Simulation summary

Formula & Space group & System & measured & Functional & Remark & Result \\
\hline
Zn₃Hg₂MgSe₆ & P3m1 & - & - & optB88-vdW & - & mean atomic volume 26 Å³/atom \\
AlMoOCl₄ & C2/m & - & - & rVV10 & doubtful & largest on-site spin moment 0.088 Bohr magnetons \\
Mo₂TiTa & Cmmm & in the TaWMo₂ lattice & - & r2SCAN meta-GGA & - & average nearest-neighbour interatomic distance 2.734 Å; mean distance between the titanium site and the 8 closest atoms 2.747 Å \\
CaGe₄O₉ & C2 & - & - & HSE06+BSE & - & refractive index at 589 nm including excitonic effects 1.878 \\
δ-SnAu & P6₃/mmc & uniaxial strain ε = +2% along [11̄00] & - & r2SCAN meta-GGA & - & lowest zone-center optical phonon frequency (negative if imaginary) 46.98 1/cm \\
Ba₃P₂O₈ & R3̄m & [11̄00], [112̄0] shear strain component = +4.5% & unstrained Ba3P2O8 (R-3m): highest zone-centre phonon 1043 cm⁻¹ (powder, Raman) & GGA-PBEsol & without LO-TO splitting & top zone-centre optical mode 1022 1/cm \\
Ag3AuS2 & R32 & - & - & HSE06 hybrid DFT & - & calculated direct band gap 2.493 eV \\
MoZr & P4/nmm & - & - & GGA-PBEsol & - & electronic density of states near the Fermi level (within about 0.2 eV) 0.989 states/eV per atom; orientationally averaged unscreened plasma frequency 5.488 eV; basal-plane Drude plasma energy ħω_p 5.885 eV; ωp ∥ c 4.595 eV; orientationally averaged ρλ figure of merit 8.487 10⁻¹⁶ Ω m²; in-plane ρλ product 7.281 10⁻¹⁶ Ω m² \\